DFT results

Ta3Al3C5 (No. 194)
functional: PET-OMat-S (machine-learned potential)
volume: 11.3 Å^3/atom

In2GeSiO7 (Cm), -2% biaxial strain in the (010) plane
functional: PBEsol
volume: 12.2 Å^3/atom

GdScO3 (No. 62), +1.6% [010] uniaxial strain
functional: PET-OMat-S (machine-learned potential)
volume: 12.9 Å^3/atom
measured: unstrained GdScO3 (Pnma): volume 12.47 Å³/atom (diffraction)

rutile MgF2 (P42/mnm)
functional: LDA+U
volume: 10.6 Å^3/atom
measured: volume 10.73 Å³/atom (diffraction)

Al3B5As8 (No. 6)
functional: r2SCAN+rVV10
volume: 16.9 Å^3/atom

Ga4AsN3 (No. 215)
functional: PBEsol
volume: 13.8 Å^3/atom

Ti2TaWAl8 (No. 44), +0.75% [100] uniaxial strain
functional: PET-OMat-S (machine-learned potential)
volume: 15.8 Å^3/atom

FePtNi2 (No. 216)
functional: PBEsol
remark: doubtful
volume: 11.6 Å^3/atom